First-principles data

1. Ca2FeNbO6 (space group P4/mmm, #123): DFT (PBEsol) formation energy -2.58 eV per atom
2. BaCd2Sb2 (space group Cmc21, #36): PET-OMat-S (machine-learned potential) formation energy -0.46 eV per atom
3. AlN: rSCAN formation energy -1.64 eV per atom [experiment: formation enthalpy = -318 kJ/mol (298 K, Kubaschewski thermochemical tables)]
4. RuCo2PtSi4 (space group R-3m, #166): SevenNet-0 (machine-learned potential) (remark: doubtful: it relaxed to a cell whose proportions differ from the given one's by over 8%) formation energy -0.46 eV per atom
5. ordered AlIn0.5Ga0.5Se3 (space group P-6m2, #187): MACE-MPA-0+D3(BJ) (machine-learned potential) formation energy -0.43 eV per atom
6. Cr3SnAs7 (space group P-1, #2): DFT (PBE) formation energy 0.18 eV per atom
7. CoNi2Si6 (space group P-3m1, #164): DFT-LDA (remark: doubtful: it includes the strain energy of another functional's geometry) formation energy -0.52 eV per atom
8. Ba2Sr2Mn2O7 (space group P21/c, #14): PBE+U formation energy -2.71 eV per atom
9. CaAl2Si2-type BaCd2As2: DFT (PBE) formation energy -0.66 eV per atom
10. MgCr2Se4 (space group Fd-3m, #227): DFT (PBE) formation energy -0.74 eV per atom
11. Ba2TiPbO6 (space group P4/mmm, #123): r2SCAN meta-GGA (remark: doubtful: it includes the strain energy of another functional's geometry) formation energy -2.64 eV per atom
12. ordered In0.5Al0.5Sb (space group Pmc21, #26): PET-OMat-S (machine-learned potential) formation energy -0.12 eV per atom
13. Na3Sb (space group Pmm2, #25): AM05 (remark: doubtful: it includes the strain energy of another functional's geometry) formation energy -0.19 eV per atom [experiment: Na3Sb (P63/mmc): formation enthalpy = -197.5 kJ/mol (298 K)]
14. BiSbTe3 (space group P21/m, #11): MACE-MPA-0 (machine-learned potential) (remark: doubtful: it includes the strain energy of another functional's geometry) formation energy -0.21 eV per atom
15. NbV2MoSe6 (space group R3, #146): PW91 (remark: doubtful: it includes the strain energy of another functional's geometry) formation energy -0.61 eV per atom
16. InP (space group P63/mmc, #194): DFT-LDA formation energy 0.03 eV per atom [experiment: InP (F-43m): formation enthalpy = -88.7 kJ/mol, or -0.46 eV/atom (298 K)]
17. BaFe2Si2O8 (space group P-3c1): PBE+U formation energy -2.73 eV per atom
18. SrFe2HfO6 (space group Imm2, #44): DFT (PBEsol) (remark: not the ground state) formation energy -2.22 eV per atom
19. SrCu2As2 (space group P-3m1, #164): PET-OMAD-S (machine-learned potential) formation energy -0.41 eV per atom
20. CrBSnO5 (space group P3121, #152): PBE+U formation energy -2.02 eV per atom
21. NbWSi4 (space group F222, #22): DFT (PBEsol) formation energy -0.47 eV per atom
22. TiTaNbC3 (space group P3m1, #156): DFT (PBE) (remark: doubtful: it includes the strain energy of another functional's geometry) formation energy -0.74 eV per atom
23. LaYLu2O6 (space group R32, #155): DFT (PBE) formation energy -3.51 eV per atom
24. TaC (space group P-62m, #189): PW91 (remark: doubtful: it includes the strain energy of another functional's geometry) formation energy -0.16 eV per atom [experiment: TaC (NaCl type, Fm-3m): formation enthalpy = -34.2 kcal/mol (298 K)]
25. ordered Cd0.375Zn0.625S (space group P3m1, #156): DFT (PBE) formation energy -0.82 eV per atom
26. Al2Ni3P (space group R-3m, #166): DFT (PBE) formation energy -0.50 eV per atom
27. Ta6C5 (space group C2/m, #12): SCAN (remark: doubtful: it includes the strain energy of another functional's geometry) formation energy -0.66 eV per atom
28. RuBi2 (space group Pnnm, #58): r2SCAN meta-GGA formation energy 0.09 eV per atom
29. Cd3PSb (space group Pmm2): PET-OMAD-S (machine-learned potential) formation energy 0.06 eV per atom
30. K2PdCl4 (space group P4/mmm, #123): optB88-vdW (remark: doubtful: it includes the strain energy of another functional's geometry) formation energy -1.72 eV per atom [experiment: formation enthalpy = -1110 kJ/mol (298.15 K, National Bureau of Standards selected thermochemical value)]
31. SnReS2Se2 (space group Cm, #8): rVV10 formation energy -0.28 eV per atom
32. fluorite-type PtAl2 (space group Fm-3m): rSCAN (remark: doubtful: it includes the strain energy of another functional's geometry) formation energy -0.97 eV per atom [experiment: formation enthalpy = -252 kJ/mol (quoted from the de Boer and Pretorius compilations)]